DFT results

Crystal & Space group & Case & expt. & Functional & Average volume per atom [Å^3/atom] \\
\hline
rock-salt YSb & Fm-3m, #225 & at 4 GPa & YSb (Fm-3m) at ambient pressure: volume = 29.28 Å³/atom (diffraction) & PBEsol & 27.1 \\
SnGeO4 & Cmmm & +0.75% biaxial strain in the (001) plane & - & PBEsol & 10.9 \\
FeNbO4 & F222, #22 & - & FeNbO4 (P2/c): volume = 10.82 Å³/atom (diffraction) & MACE-MPA-0 (machine-learned potential) & 13.0 \\
ordered BaZr0.5Ti0.5O3 & Fm-3m, #225 & -0.5% uniaxial strain along [110] & - & rigid-ion Morse (force field) & 13.7 \\
alpha-PbO2-type SiO2 & - & - & SiO2 (P3121): volume = 12.58 Å³/atom (diffraction) & LDA+U & 7.5 \\
NbW & Cmmm, #65 & - & - & PET-MAD-S 1.6 (machine-learned potential) & 16.9 \\
Si2CO6 & C2, #5 & -0.5% biaxial strain in the (001) plane & - & PET-OMat-S (machine-learned potential) & 10.6 \\
ordered Sn0.5Ge0.25Si0.25O2 & Cmmm, #65 & +1.5% biaxial strain in the (001) plane & - & MACE-MPA-0 (machine-learned potential) & 10.9 \\
LiCaGa & P-6m2, #187 & -2.4% biaxial strain in the (0001) plane & - & PBEsol & 21.8 \\
PtNiGe & Amm2, #38 & - & - & MACE-MPA-0 (machine-learned potential) & 14.1 \\
Pb4HgSeTe4 & R3m, #160 & - & - & PET-OMat-S (machine-learned potential) & 33.4 \\
ZnGeS3 & R3m & - & - & rev-vdW-DF2 & 19.6 \\
GaS & P-6m2 & -1.5% biaxial strain in the (0001) plane & unstrained GaS (P63/mmc): volume = 21.57 Å³/atom (diffraction) & PBE+D3(BJ) & 20.9 \\
Fe2Rh3In & P-3m1, #164 & +0.5% biaxial strain in the (11-20) plane & - & PET-OMat-S (machine-learned potential) & 14.8 \\
BaPbTi2O6 & P4/mmm, #123 & - & - & PBE & 12.8 \\
Pd6Ge2Si & P-6, #174 & - & - & PBEsol & 14.5 \\